We ran r²SCAN on NbMoCSi (P3m1) and found that its volume is 13.2 Å³ per atom.
We ran PBEsol+D3 on indium monotelluride (InTe) (Fm-3m, No. 225) and found that its volume is 28.5 Å³ per atom. In the lab, it shows a volume of 29.22 Å³/atom (diffraction).
We ran PBEsol on cubic boron nitride (-1% (001) biaxial strain) and found that its volume is 5.8 Å³ per atom. Experimentally, unstrained BN (F-43m) has a volume of 5.91 Å³/atom (diffraction).
When Ag1 W3 (Pm-3m, No. 221) is calculated with EAM (force field), the volume is 17.6 Å³ per atom.
We ran BLYP on ZnPt (P-6m2) and found that its volume is 16.1 Å³ per atom. Measurements on ZnPt (P4/mmm) find a volume of 14.40 Å³/atom (diffraction).
When delta-TiCu is calculated with MACE-MPA-0 (machine-learned potential), the volume is 14.4 Å³ per atom. In experiments on it, the volume is 14.08 Å³/atom (diffraction).
We ran PBE on hexagonal close-packed lutetium and found that its volume is 29.0 Å³ per atom. As measured, Lu (P63/mmc) has a volume of 29.50 Å³/atom (diffraction).
We ran rigid-ion Morse (force field) on rhombohedral BTO (under an applied pressure of 7.5 GPa) (remark: doubtful) and found that its volume is 12.3 Å³ per atom. Experimentally, BaTiO3 (R3m) at ambient pressure has a volume of 12.84 Å³/atom (diffraction).
When N2 Sr2 Zn1 (I4/mmm, No. 139) (+0.75% (001) biaxial strain) is calculated with PET-MAD-S 1.6 (machine-learned potential), the volume is 19.1 Å³ per atom. Experiment gives unstrained N2 Sr2 Zn1 (I4/mmm) a volume of 19.24 Å³/atom (diffraction).
We ran PBEsol on K1 Sb1 Zn1 (P-6m2, No. 187) and found that its volume is 30.8 Å³ per atom. In the lab, K1 Sb1 Zn1 (P63/mmc) shows a volume of 31.24 Å³/atom (diffraction).
When Co1 Ni1 Si2 (P4/mmm, No. 123) is calculated with LDA, the volume is 10.5 Å³ per atom.
When HgZnTe2 (R3m) is calculated with PBEsol, the volume is 31.2 Å³ per atom.
When lithium fluoride (LiF) (-0.5% (111) biaxial strain) is calculated with PBEsol, the volume is 8.0 Å³ per atom. Measurements on unstrained LiF (Fm-3m) find a volume of 8.17 Å³/atom (diffraction).
When Al2PSb (P-4m2) (at 2 GPa) is calculated with PET-OMAD-S+D3(BJ) (machine-learned potential), the volume is 23.1 Å³ per atom.
We ran PET-OMAD-S (machine-learned potential) on ordered InP0.5Sb0.5 (P3m1, No. 156) and found that its volume is 29.8 Å³ per atom.
When Be2SeS (P-4m2) is calculated with PET-OMAD-S (machine-learned potential), the volume is 15.5 Å³ per atom.
When Ir1 Ru1 (P4/mmm, No. 123) is calculated with PBE, the volume is 14.1 Å³ per atom.
When ordered Mg0.5Cd0.5Te (P-4m2, No. 115) is calculated with PBE, the volume is 35.2 Å³ per atom.
When hexagonal nickel(II) sulfide is calculated with PBEsol, the volume is 12.7 Å³ per atom. As measured, it has a volume of 13.60 Å³/atom (diffraction).
When omega-Zr (P6/mmm) is calculated with SevenNet-l3i5 (machine-learned potential), the volume is 22.9 Å³ per atom. When Zr (Im-3m) is measured, the volume is 23.72 Å³/atom (diffraction).
We ran LDA on cubic boron arsenide (+3% (001) biaxial strain) and found that its volume is 13.8 Å³ per atom. In experiments on unstrained BAs (F-43m), the volume is 13.63 Å³/atom (diffraction).
When Au3 Mo1 (Fm-3m, No. 225) is calculated with PBEsol (remark: not the ground state; doubtful), the volume is 16.6 Å³ per atom.
We ran PBE on zinc-blende SiGe (F-43m) (-1.6% biaxial strain in the (001) plane) and found that its volume is 21.7 Å³ per atom.
When Al2 C2 Ca1 (P-3m1, No. 164) is calculated with PBEsol, the volume is 12.9 Å³ per atom.